Computed values

Formula & Symmetry & Theory & Result & measured \\
\hline
C4H7NO6P2S2 & P-1 & r2SCAN+rVV10 & mean atomic volume 10.5 A^3/atom & volume = 10.68 Å³/atom (193 K, diffraction) \\
AgAu6 & P4/mmm & r²SCAN & σ_abs/V for a small spherical nanoparticle in water at λ = 400–700 nm 28 μm²/μm³; σ_abs/V for a small spherical nanoparticle in water at λ = 700–1350 nm 2.5 μm²/μm³ & - \\
tetragonal niobium molybdenum tin silicide (Nb4MoSn2Si) & I4/mcm, no. 140 & r²SCAN & mean atomic volume 17.7 A^3/atom & - \\
rhombohedral Ba7Ir(BO3)6 & R-3, no. 148 & r²SCAN & magnetic moment per atom 0.03 μB per atom & - \\
orthorhombic potassium lithium thorium sulfide (KLiThS3) & Cmcm, no. 63 & r2SCAN+rVV10 & me* 0.96 m_0 & - \\
C18H24O2 & P-1 & r2SCAN+rVV10 & mean atomic volume 8.0 A^3/atom & volume = 8.66 Å³/atom (233 K, diffraction) \\
monoclinic barium gallium arsenide (BaGa2As2) & P2/m, no. 10 & r2SCAN+rVV10 & me* 0.31 m_0 & - \\
monoclinic Y6GeSb2Se3 & C2/m, no. 12 & r2SCAN+rVV10 & unscreened Drude plasma energy 3.89 eV; lowest unscreened intraband plasma energy over electric-field directions 3.76 eV; lowest volume plasmon energy Ep 1.13 eV; transparency window width above the plasmon energy 0.00 eV; fraction of incident sunlight absorbed by an opaque specimen 62 %; VLT (10 nm film) 47 % & - \\
trigonal lithium zinc chromium fluoride (LiZnCrF6) & P-31c, no. 163 & r2SCAN+U & hull distance 0.0 meV atom⁻¹; volumetric mass density 4.19 g/cm³ & - \\
monoclinic CaLaCrSnO6 & Pc, no. 7 & r2SCAN+U & Curie temp. 9.3 K; mean-field estimate of the ordering temperature 12 K; Curie–Weiss temperature 12 K; energy width of the spin-wave spectrum 3.3 meV; spin-wave stiffness 9.9 meV Å²; exchange stiffness constant Aex 0.10 pJ/m & - \\
orthorhombic Ca-Ag-Ga compound Ca2Ag5Ga5 & Pmmm, no. 47 & r²SCAN & DOS at the Fermi level 0.31 per eV per atom & - \\
Na2Si2O5 & P21/c & r²SCAN & mean atomic volume 13.5 A^3/atom & volume = 13.64 Å³/atom (diffraction) \\
tetragonal Sr2CuNSe & P4/mmm, no. 123 & r2SCAN shifted to the HSE06 gap & no(589 nm) 2.63; refractive index nc at 589 nm 3.07 & - \\
orthorhombic Tl2AgBrCl2 & Cmcm, no. 63 & r2SCAN+rVV10 & Bader partial charge averaged over Tl sites 0.70 e; Bader partial charge averaged over Ag sites 0.54 e; Bader partial charge averaged over Br sites -0.58 e; Bader partial charge averaged over Cl sites -0.68 e & - \\
monoclinic potassium indium plutonium chloride (K2InPuCl6) & P2_1/c, no. 14 & r2SCAN+rVV10 & Pu magnetic moment 4.70 Bohr magnetons & - \\
Mn4AuGeN2 & P-6m2 & r²SCAN & electronic density of states N(EF) with SO coupling 0.32 per eV per atom & - \\